β-tritin tetranitride [P6_3/m, no. 176], uniaxially strained by -1.5% along [11-20] by DFT (PBE) -> atomic volume 17 Å³/atom
SrCaZrTiO6 [P4_2/m, no. 84] by MACE-MPA-0 (machine-learned potential) -> atomic volume 13 Å³/atom
Y2TaNbO8 [P-4m2] by PET-MAD-S 1.6 (machine-learned potential) -> atomic volume 15 Å³/atom
SnSi5 [P3m1, no. 156] by DFT-LDA -> atomic volume 22 Å³/atom
MgHf2Nb [Pmm2, no. 25] by PET-OMAD-S (machine-learned potential) -> atomic volume 20 Å³/atom
AlBNAs [P-6m2], at 3 GPa by PBE+D3 -> atomic volume 14 Å³/atom
Sn2GeSi [P-4m2, no. 115], -0.5% isotropic strain within the (001) plane by PET-OMat-S (machine-learned potential) -> atomic volume 29 Å³/atom
SnSiC2 [P3m1] by DFT (PBEsol) -> atomic volume 13 Å³/atom
K4PtNiH4 [P4/mmm, no. 123], uniaxially strained by -1% along [110] by DFT (PBE) -> atomic volume 21 Å³/atom
TlGaSeTe [Fmmm, no. 69] by DFT (PBEsol) -> atomic volume 28 Å³/atom
K2HgO2 [I4/mmm, no. 139], -1% isotropic strain within the (110) plane by DFT (PBEsol) -> atomic volume 21 Å³/atom [expt.: unstrained K2HgO2 (I4/mmm): volume 21.42 Å³/atom (diffraction)]
MgHgI4 [P-4m2, no. 115] by PBE+D3 -> atomic volume 41 Å³/atom
NiSi2 [I4/mcm], +2.4% biaxial strain in the (001) plane by GFN1-xTB (tight binding) -> atomic volume 15 Å³/atom [expt.: unstrained NiSi2 (Fm-3m): volume 13.17 Å³/atom (diffraction)]
Ba2LaCu3O7 [Pmmm], -0.8% biaxial strain in the (001) plane by CHGNet 0.3.0 (machine-learned potential) -> atomic volume 14 Å³/atom
Ge2SbS2I3 [Cmcm, no. 63], P = 2 GPa by rev-vdW-DF2 -> atomic volume 26 Å³/atom
AgFeH4 [Cmmm] by DFT-LDA -> atomic volume 8 Å³/atom
PbFI [P4/nmm, no. 129] by PET-MAD-S 1.6 (machine-learned potential) -> atomic volume 27 Å³/atom [expt.: volume 26.33 Å³/atom (293 K, diffraction)]
InAlPSb [Pmm2, no. 25], +1% isotropic strain within the (001) plane by revPBE+D3(BJ) -> atomic volume 27 Å³/atom
TiNbRu4IrAl3 [Amm2] by DFT (PBE) -> atomic volume 14 Å³/atom
Na3SbS4 [I-43m] by DFT (r2SCAN) -> atomic volume 23 Å³/atom [expt.: Na3SbS4 (P-421c): volume 23.39 Å³/atom (diffraction)]
ilmenite sodium metaniobate, uniaxially strained by -1% along [11-20] by DFT (PBE) -> atomic volume 13 Å³/atom [expt.: unstrained NaNbO3 (R-3): volume 12.83 Å³/atom (diffraction)]
Cd4Hg2SeS5 [P3m1, no. 156], +4.5% isotropic strain within the (11-20) plane by DFT (r2SCAN) -> atomic volume 27 Å³/atom
In5GaN6 [P3m1], -0.5% uniaxial strain along [0001] by PET-MAD-S 1.6 (machine-learned potential) -> atomic volume 15 Å³/atom
beta-silver bismuth diselenide, +1.2% isotropic strain within the (11-20) plane by DFT (PBE) -> atomic volume 26 Å³/atom [expt.: unstrained AgBiSe2 (R-3m): volume 24.77 Å³/atom (diffraction)]